Computed values

crystal, space group, system, theory, remark, net spin moment [Bohr magnetons per atom], experiment
MnCoNiGe, F-43m, -, r2SCAN, -, 1.49, "MnCoNiGe (alloy, Fm-3m): saturation moment per atom = 1.025 μB (5 K, magnetisation isotherm to 50 kOe)"
trigonal MnGeN₂, P3m1, -2% (0001) biaxial strain, PBE, not the ground state; doubtful, 0.55, -
rhombohedral CsMnCl₃, R3̄m, uniaxial strain ∥ [11̄00]: +1.5%, PBEsol, not the ground state, 1.00, -
monoclinic Cd₂Cr₂MnO₈, Cm, -, r2SCAN, -, 0.54, -
monoclinic Tl₂Ti₇Cr₂O₁₉, C2/m, -, PBE+U, -, 0.19, -
rhombohedral MgY₄ScFe₂, R3̄m, -, optB88-vdW, -, 0.31, -
hexagonal YMn₃Nb₃Ge₆, P6mm, "+1.6% (0001) biaxial strain, out-of-plane dimension fixed", r2SCAN, -, 0.65, -
hexagonal NaNiAs₃O₉, P6̄c2, -, r2SCAN, -, 0.00, -